DFT results

Formula  Space group  System  Theory  Remark  Result  experimental value
rhombohedral ordered Cd$_{0.2}$Zn$_{0.8}$Se  R3m  -  PBEsol  -  E$_{f}$ -0.63 eV per atom  -
tetragonal PdIn$_{2}$Sn$_{2}$  I4mm  -  PBEsol  -  lowest zone-center optical phonon frequency (negative if imaginary) 18.85 1/cm  -
wurtzite boron nitride  -  +0.5% uniaxial strain along [0001]  PBE+D3(BJ)  -  lowest zone-center optical phonon frequency (negative if imaginary) 472.6 1/cm; average high-frequency dielectric constant 4.615  unstrained BN (cubic, F-43m): electronic permittivity = 4.5 (300 K)
LiMg2Pt  Fm-3m  +2% biaxial strain in the (111) plane  PBE  -  cell volume per atom 17.1 A^3/atom  -
monoclinic CoCu$_{3}$Al$_{8}$  C2  +1.5% biaxial strain in the (001) plane  EAM (force field)  -  cell volume per atom 15.9 A^3/atom  -
trigonal SnPb$_{2}$SeTe$_{2}$  P$\bar{3}$m1  +2.4% uniaxial strain along [11-20], other dimensions held  r²SCAN  -  ⟨d$_{NN}$⟩ 3.143 Å; minimum first-shell coordination distance d$_{min}$ of Pb 3.102 Å; first-shell Pb bond distance (max.) 3.288 Å  -
CuPt-ordered In$_{0.5}$Ga$_{0.5}$As  -  +2% biaxial strain in the (0001) plane, other dimensions held  PBE  -  calculated energy band gap 0.00 eV  unstrained In0.5Ga0.5As (alloy, F-43m): band gap = 0.81 eV
cubic KLaHfZrO$_{6}$  F$\bar{4}$3m  -  MACE-MPA-0 (machine-learned potential)  -  lowest zone-center optical phonon frequency (negative if imaginary) -235.8 1/cm  -
hexagonal Li$_{6}$CS  P$\bar{6}$m2  +3% biaxial strain in the (0001) plane  AM05  -  near-Fermi-level density of states (DOS, window half-width ≈ 0.2 eV) 0.101 states/eV per atom; strain energy 7.249 meV/atom; ⟨σ$_{∥}$⟩ (tension positive) 2.999 GPa  -
rhombohedral Gd$_{2}$Mn$_{12}$Co$_{5}$  R$\bar{3}$m  -  PBE+U  -  magnetization M 0.22 μ_B/atom  -
HfSe2  -  sheet  PBEsol  -  EA 5.02 eV  -
tetragonal ZrNbCN  P4mm  +3% biaxial strain in the (001) plane  r²SCAN  -  near-Fermi-level density of states (DOS, window half-width ≈ 0.4 eV) 0.394 states/eV per atom  -
monoclinic ordered KNaSi$_{0.25}$Ge$_{0.75}$As$_{2}$  C2  -1.2% biaxial strain in the (001) plane  PBEsol+D3  doubtful  electron effective mass 0.97 m0  -
SnGe3Se4  Cm  -  PBE  -  electron effective mass 0.21 m0  -
cubic NaLaZr$_{2}$O$_{6}$  Fm$\bar{3}$m  -  PBE  -  E$_{f}$ -3.08 eV per atom  -
BiGe$_{2}$SbS$_{5}$  -  2D form  SCAN  doubtful  E$_{vac}$ − E$_{VBM}$ 5.73 eV  -
CoZr3Ni2Si3  P3m1  -1% biaxial strain in the (0001) plane  PET-MAD-S 1.6 (machine-learned potential)  -  strain energy 1.767 meV/atom; ⟨σ$_{∥}$⟩ (tension positive) -1.627 GPa  -
A15 Nb$_{3}$Ir  -  +1.2% biaxial strain in the (001) plane  r²SCAN  -  cell volume per atom 17.3 A^3/atom  unstrained Nb3Ir (Pm-3n): volume = 16.89 Å³/atom (diffraction)
ilmenite TiFeO$_{3}$  R$\bar{3}$  -  vdW-DF-C09  -  magnetization M 0.80 μ_B/atom  -
C15 SrPd2  Fd-3m  on the lattice of SrRh2  r²SCAN  -  near-Fermi-level density of states (DOS, window half-width ≈ 0.2 eV) 0.366 states/eV per atom  -
SrFeZrTiO6  F-43m  on the lattice of SrCaZrTiO6  PBE  -  ⟨d$_{NN}$⟩ 2.148 Å; average distance from the Fe site to its 12 nearest neighbors 2.853 Å  -
GeO2  Pccn  +3% biaxial strain in the (001) plane  PBEsol  -  cell volume per atom 16.7 A^3/atom  unstrained GeO2 (P42/mnm): volume = 9.21 Å³/atom (diffraction)
niobium disulfide  -  2D form, on the lattice of NbSe2  r²SCAN  -  near-Fermi-level density of states (DOS, window half-width ≈ 0.2 eV) 1.089 states/eV per atom  -
monoclinic Ga$_{4}$Al$_{2}$P$_{5}$As  Cm  +1% biaxial strain in the (001) plane  PBEsol  -  hole eff. mass (directional harmonic avg.) 0.285 m0; strain energy 1.824 meV/atom; ⟨σ$_{∥}$⟩ (tension positive) 1.487 GPa  -